* SrAcS₂ in R3̄m: r²SCAN cell volume per atom 27.9 Å³/atom
* Ra(NO3)2 in P-1: r2SCAN+rVV10 cell volume per atom 14.7 Å³/atom
* Ni₄CuGa₃ in Im3̄m: r²SCAN cell volume per atom 11.6 Å³/atom
* Mn4NiSb4 in P63/mmc: r²SCAN cell volume per atom 19.7 Å³/atom
* Al₂Ge₂O₇ in P2₁/c: r²SCAN cell volume per atom 11.2 Å³/atom [experiment: Al2Ge2O7 (C2/c): volume 11.39 Å³/atom (diffraction)]
* V₃Si in P4₂/n: GGA-PBEsol cell volume per atom 13.1 Å³/atom [experiment: V3Si (Pm-3n): volume 13.03 Å³/atom (diffraction)]
* Ca₃Fe₁₂Ti₁₆GeO₄₈ in Cm: r2SCAN+U cell volume per atom 10.5 Å³/atom
* MnP-type RuP: r²SCAN cell volume per atom 13.5 Å³/atom
* AlWO₄F in C2/c: r2SCAN+rVV10 cell volume per atom 13.7 Å³/atom
* In2SiO5 in P21/c: r²SCAN cell volume per atom 11.6 Å³/atom
* K₃Cu₂Au₁₁ in P2₁/m: GGA-PBEsol cell volume per atom 20.4 Å³/atom
* CsBaSiTe₃ in C2/m: r²SCAN cell volume per atom 46.1 Å³/atom
* La₂Pd₆Be in Fm3̄m: r²SCAN cell volume per atom 17.7 Å³/atom
* LiYMg₇Zn₁₅N₁₆ in P3m1: r2SCANh cell volume per atom 10.9 Å³/atom
* UCN in C2/m: r²SCAN cell volume per atom 13.1 Å³/atom
* Mg4ThN4 in I4/m: r²SCAN cell volume per atom 13.0 Å³/atom
* Pt₂GeAsS₂ in P2₁: r²SCAN cell volume per atom 17.5 Å³/atom
* Cd₁₁Zn₄AlPTe₁₅ in Cm: HSEsol cell volume per atom 31.5 Å³/atom
* AlWO₄ in P4̄2₁m: r2SCAN+U cell volume per atom 10.0 Å³/atom [experiment: AlWO4 (C2/m): volume 9.78 Å³/atom (diffraction)]
* Ge₃Te₂O₁₂ in P2₁/c: HSE cell volume per atom 13.6 Å³/atom
* Ta₃Hg in P4/nmm: r²SCAN cell volume per atom 18.8 Å³/atom
* YHf6Pt7Ge7 in R3: r²SCAN cell volume per atom 19.6 Å³/atom
* Sc₂MgC in P6₃/mmc: r²SCAN cell volume per atom 19.4 Å³/atom
* 2H-BaCoO3 in P63/mmc: r2SCAN+U cell volume per atom 13.2 Å³/atom [experiment: BaCoO3 (P-6m2): volume 13.11 Å³/atom (diffraction)]